optB86b-vdW gives monoclinic ZnWO4 a bulk modulus of 152 GPa. Experimentally, it has a bulk modulus of 145 GPa (wolframite, powder, high-pressure x-ray diffraction).
r2SCAN predicts that 2H-MoSe2 has a cohesive energy of 4.31 eV per atom. In experiments on MoSe2 (P63/mmc), the cohesive energy is 4.55 eV per atom (heats of formation).
vdW-DF-cx predicts that MgCu2 (Fd-3m) has a formation energy of -0.1 eV/atom. As measured, it has a formation enthalpy of -34.79 kJ/mol (powder, solution calorimetry in liquid aluminium).
revPBE gives tetragonal CuAs2O4 (P42/mbc) (remark: it relaxed far from the starting structure) a volume of 24 Å³/atom. Measurements on CuAs2O4 (P42/mbc) find a volume of 14.65 Å³/atom (diffraction).
RPBE gives alunite (KAl3(SO4)2(OH)6) a formation energy of -1.7 eV/atom. Experimentally, it has a formation enthalpy of -5169.8 kJ/mol, or -2.0608 eV/atom (alunite, 298 K, synthetic, almost stoichiometric).
r²SCAN+rVV10 gives wittichenite BiCu3S3 (remark: the highest of several in any direction) a LO phonon at Γ of 355 cm⁻¹.
HSE06 predicts that spinel ZnGa2O4 (remark: of the electrons alone, at long wavelengths) has a refractive index of 1.91 and a birefringence of 0.000. In experiments on it, the refractive index is 1.91 (spectroscopic ellipsometry).
B3LYP gives alpha-MnMoO4 (remark: in its own antiferromagnetic order) a net magnetic moment of 0.0 μB/atom.
r²SCAN-L gives monoclinic K3Ta2AsS11 (Cc) a lattice constant a of 14.433 Å, a lattice constant b of 12.609 Å, a lattice constant c of 9.577 Å and a cell angle β of 99.98 degrees.
vdW-DF2 gives tetragonal NaYTe4O10 (P42/nbc) a formation energy of -1.7 eV/atom.
PBE gives MoI2 (Cmce) (remark: it relaxed far from the starting structure) a net magnetic moment of 0.0 μB/atom.
PBE0 gives cubic CoSe2 (Pa-3) a formation energy of -0.4 eV/atom. As measured, it has a formation enthalpy of -105.5 kJ/mol (298.15 K, selected mean of calorimetric and electrochemical cell values).
rev-vdW-DF2 predicts that monazite NdPO4 has a formation energy of -3.1 eV/atom. Experimentally, it has a formation enthalpy of -1965 kJ/mol, or -3.394 eV/atom (monazite, powder, 298.15 K, high temperature drop solution calorimetry).
RPBE gives KNb3O8 (Cmcm) a highest phonon at Γ with LO-TO splitting of 950 cm⁻¹.
rev-vdW-DF2 predicts that kyawthuite (BiSbO4) has a volume of 13 Å³/atom. Experiment gives it a volume of 12.86 Å³/atom (293 K, diffraction).
r2SCAN gives monoclinic Na2Ti6O13 (C2/m) a theoretical band gap of 3.5 eV. Measurements on Na2Ti6O13 (C2/m) find a band gap of 3.5 eV (powder).